First-principles data

With AM05, we obtain for InGaSSe2 (Cc) (-0.5% biaxial strain in the (010) plane) a computed smallest direct gap of 1.107 eV.

Calculations on Nb10CoRh (No. 12) with HSE06 yield an enthalpy of formation of -0.06 eV atom⁻¹.

With HSE06, we obtain for AlB2-type ScB2 (remark: doubtful: it includes the strain energy of another functional's geometry) an enthalpy of formation of -0.91 eV atom⁻¹. In the lab, it shows a formation enthalpy of -307 kJ/mol (298 K, solute-solvent drop calorimetry).

Calculations on beta-Sn (I41/amd) (+1% biaxial strain in the (110) plane) with LDA yield a computed energy band gap of 0.00 eV. When unstrained Sn (I41/amd) is measured, the band gap is 0 eV (a metal, no gap).